Calculated properties

Q: What does DFT (r2SCAN) give for SiO₂ (space group No. 14) (biaxially strained by -3% in the (001) plane) (remark: doubtful; without LO-TO splitting)?
A: The ω_max(Γ) is 1273 cm-1.
In the lab, unstrained SiO2 (rutile (stishovite), P42/mnm) shows a highest zone-centre phonon of 967 cm⁻¹ (Raman scattering).

Task: estimate the hybrid DFT (HSE06) result for BiPd₆Zr (space group No. 123).
Answer: average volume per atom 16.5 Å³ per atom

Task: estimate the DFT (PBEsol) result for Ga₂MgSrBaSb₄ (space group No. 8).
Answer: enthalpy of formation -0.60 eV/atom

Q: What does DFT (r2SCAN) give for CoAgInBi (space group Pmn21) (-0.75% uniaxial strain along [100])?
A: The maximum first-shell In–neighbour separation r_max is 2.821 Å and the average strain perpendicular to the loading direction is 0.323 %.

Task: estimate the MACE-MPA-0 (machine-learned potential) result for CdMg (space group No. 166).
Answer: compression modulus 35 GPa

Q: What does DFT (r2SCAN) give for CoIr₃Ru₃ (space group No. 8) (parallel spins) (remark: doubtful)?
A: The average volume per atom is 13.5 Å³ per atom.

Task: estimate the DFT (PBEsol) result for ScYLi₂Te₄ (space group No. 10).
Answer: frequency of the lowest Γ-point optical mode (negative values denote imaginary frequencies) 48.69 cm-1

Task: estimate the DFT (PBEsol) result for Au2Ag3 (space group I4/mmm).
Answer: enthalpy of formation -0.05 eV/atom

Q: What does HISS give for VLaSrO₄ (space group No. 63) (remark: doubtful: it includes the strain energy of another functional's geometry)?
A: The E − E(Cmmm) is 7.63 meV per atom.

Q: What does hybrid DFT (HSE06) give for YAu2Sn2 (space group P4/nmm)?
A: The D(E) averaged from about 0.2 eV below to about 0.2 eV above EF is 0.256 states/eV per atom.

Task: estimate the MVS result for SnMgSSe (space group No. 10) (pressurized to 9 GPa).
Answer: calculated band gap 0.00 eV

Q: What does DFT (PBEsol) give for FeNbTi₃ (space group No. 12) (pressurized to 4 GPa)?
A: The average volume per atom is 14.6 Å³ per atom.